crystal	symmetry	case	functional	remark	computed energy band gap [eV]	expt.
Pt2HfS2Se4	P3m1, No. 156	at 1 GPa	HSE12s	-	0.5	-
Hg2ZnMgTe4	I-42m, No. 121	+3% biaxial strain in the (001) plane	TPSSh	-	1.0	-
Cs3ReO4	I-42m	-	DFT-PBEsol	-	1.8	-
Nb4Ti	C2/m, No. 12	-1.6% uniaxial strain along [100]	hybrid DFT (HSE06)	-	0.0	-
Ir6MoNb	P-6m2, No. 187	-	LAK	-	0.0	-
Tl4SrBaSe4	P2/m, No. 10	-	revM06	-	3.1	-
Sr2SeI2	P-3m1, No. 164	on the lattice of Sr2TeI2	r2SCAN+D3(BJ)	-	3.4	-
BaCoSe2O8	R-3	spins up-up-down	DFT (r2SCAN)	-	1.9	-
Sn3Si5C6Ge2	P3m1, No. 156	-	vdW-DF-cx	-	0.0	-
SbH4Br	P4/nmm	-	HSE06+D3	-	4.4	-
SnCuU	P63/mmc, No. 194	+3% biaxial strain in the (0001) plane, other dimensions held	DFT-PBEsol	-	0.0	unstrained SnCuU (CaIn2 type, P63/mmc): band gap = 0 eV (a metal, no gap)
HgAg2SiS3Te	Cm, No. 8	-1% biaxial strain in the (010) plane	DFT-PBEsol	-	0.2	-
YbNaSe2	P63/mmc, No. 194	-	DFT (r2SCAN)	4f levels left out	2.3	YbNaSe2 (R-3m): band gap = 1.9 eV (optical absorption)
SnCoNi4	C2/m, No. 12	-	rVV10+SOC	-	0.0	-
TaSnO3	C2, No. 5	+1.6% biaxial strain in the (100) plane	r2SCAN+rVV10	-	0.0	-
Ni5Mo	Cmmm, No. 65	-	PBEsol+DMFT	-	0.0	-